DFT results

## Ni2GeSi (P2_1), (001) plane strained biaxially by -0.5%
DFT-PBEsol results
a: 4.558 Å
lattice parameter b: 4.504 Å
unit-cell edge length c: 4.636 Å
ρ: 7.612 g cm⁻³
average nearest-neighbour interatomic distance: 2.357 Å
distance from silicon to the closest atom in its first coordination shell: 2.331 Å

## rhombohedral Sb
DFT-PBEsol results
remark: doubtful
DOS within ~0.2 eV of EF: 0.066 states/eV per atom

## Be2InN2Cl (P-6m2)
DFT-PBEsol results
electron effective mass m*: 0.25 m_e

## ZrAsBr, ultrathin sheet, +1% equibiaxial in-plane strain
DFT-PBE results
remark: doubtful
EA: 4.43 eV

## rhombohedral Cr2S3
DFT-PBEsol results
net spin moment: 0.00 Bohr magnetons per atom

## HfTaN2 (P-6m2)
DFT (LDA) results
DOS within ~0.2 eV of EF: 0.313 states/eV per atom
average vF: 5.045 10⁵ m/s

## MgGeN2 (P3m1)
DFT (LDA) results
cell volume per atom: 11.7 A^3/atom

## Mn2SeO4F2 (C2/c)
PBE+U results
ΔEf: -1.96 eV/atom

## YAl3N4 (Cmmm)
GW (G0W0@PBE) results
calculated lowest direct bandgap: 2.622 eV

## Hg2SbI (P3m1)
DFT-PBEsol results
cell volume per atom: 32.1 A^3/atom

## NbMoN2 (P-3m1), (0001) plane strained biaxially by +1.5%
PET-MAD-S 1.6 (machine-learned potential) results
energy difference ΔE with respect to the unstrained lattice: 8.362 meV atom⁻¹
average in-plane stress (tensile positive): 8.413 GPa

## GeSi2N4 (Pm), +0.5% [100] uniaxial strain
DFT-PBE results
cell volume per atom: 11.3 A^3/atom

## alpha-MoB2 (P6/mmm)
DFT-PBEsol results
cell volume per atom: 8.6 A^3/atom
observed: volume 8.27 Å³/atom (diffraction)

## Ge2HfSnO6 (I4/m)
MACE-MPA-0 (machine-learned potential) results
lowest q = 0 optical phonon frequency ν_opt (minus sign if imaginary): -244.4 cm-1

## AgInSeTe (I212121), -1.6% biaxial strain in the (001) plane
PET-OMAD-S (machine-learned potential) results
energy difference ΔE with respect to the unstrained lattice: 1.866 meV atom⁻¹
average in-plane stress (tensile positive): -0.620 GPa

## Zr2Nb3CN4 (Immm), (001) plane strained biaxially by -2%
MACE-MPA-0 (machine-learned potential) results
energy difference ΔE with respect to the unstrained lattice: 12.58 meV atom⁻¹
average in-plane stress (tensile positive): -8.846 GPa

## Co2RuSi (Fm-3m), on the lattice of Co2MnSi
DFT (LDA) results
lowest q = 0 optical phonon frequency ν_opt (minus sign if imaginary): 109.6 cm-1

## CdMnSe2 (Pm)
rSCAN results
maximum local spin moment: 4.280 Bohr magnetons

## HfSn2SSe5, ultrathin sheet
DFT-PBEsol results
a: 3.743 Å
lattice parameter b: 19.66 Å
average nearest-neighbour interatomic distance: 2.640 Å
thickness t measured between outermost atomic centres: 3.279 Å
distance from sulfur to the closest atom in its first coordination shell: 2.503 Å
largest S–ligand distance in the first coordination shell: 2.713 Å

## Al3Sn (I4/mmm)
DFT-PBEsol results
ρ: 4.364 g cm⁻³
average nearest-neighbour interatomic distance: 2.982 Å
a: 4.217 Å
unit-cell edge length c: 8.546 Å
average of the 12 shortest interatomic distances from the Sn site: 2.995 Å

## HfZrSi2O8 (C222)
DFT-PBEsol results
ΔEf: -3.01 eV/atom

## Mn2FeSb (F-43m)
DFT-PBEsol results
remark: doubtful
ρ: 9.335 g cm⁻³
average nearest-neighbour interatomic distance: 2.551 Å
a: 5.892 Å
average of the 8 shortest interatomic distances from the Fe site: 2.551 Å

## GaAlP2 (P3m1), +0.8% [0001] uniaxial strain
DFT (r2SCAN) results
lowest q = 0 optical phonon frequency ν_opt (minus sign if imaginary): 99.10 cm-1

## half-Heusler ZrPtGe, with the lattice vectors of TiPtGe
DFT-PBE results
average nearest-neighbour interatomic distance: 2.593 Å
average of the 4 shortest interatomic distances from the Zr site: 2.593 Å